PBE0@PBE predicts that wurtzite aluminium nitride(112̄0) surface (space group P6₃mc, no. 186) (film thickness 6.3 Å) has a calculated band gap of 4.7 eV. Measurements on bulk AlN (wurtzite, P63mc) find a band gap of 6.2 eV (300 K, direct).

PBE+D2 gives the (001) surface of MgO (space group Fm-3m) (10.5 Å film) a calculated band gap of 3.7 eV. Experiment gives bulk MgO (Fm-3m) a band gap of 7.8 eV.

r2SCAN+rVV10 gives WSSe (space group R3m, no. 160) a calculated band gap of 0.9 eV. When WSSe (R3m) is measured, the optical gap is 1.84 eV (film, 1 layer, photoluminescence band centre).

PBEsol predicts that CrMo3C2N2 (space group P-3m1) (remark: doubtful) has a calculated band gap of 0.0 eV.

rVV10 predicts that Ga₂AlAs₃ (space group Cm, no. 8) has a calculated band gap of 0.6 eV.

PBE predicts that Hf₂TiSe₆ (space group R3̄, no. 148) has a calculated band gap of 0.0 eV.

PBE gives KRbTa₂O₆ (space group C2/m, no. 12) a calculated band gap of 3.7 eV.

PBE+D4 predicts that a (101̄0) slab of ZnO (zinc monoxide) (roughly 8 Å in thickness, outermost O sites occupied by Te) has a calculated band gap of 0.0 eV.

HSE06@PBE gives Ga₃AlSb₂As₂ (space group Pm, no. 6) a calculated band gap of 1.0 eV.

r2SCAN+rVV10 gives SnMoS4 (space group P21/m) a calculated band gap of 0.0 eV.

PBEsol gives a (010) slab of SrCaH₄ (roughly 14 angstroms thick, using the ordered phase's crystallographic axes, outermost hydrogen atoms replaced by chlorine) a calculated band gap of 3.0 eV.

GFN1-xTB (tight binding) predicts that PbGe₄C₅ (space group R3m, no. 160) has a calculated band gap of 1.8 eV.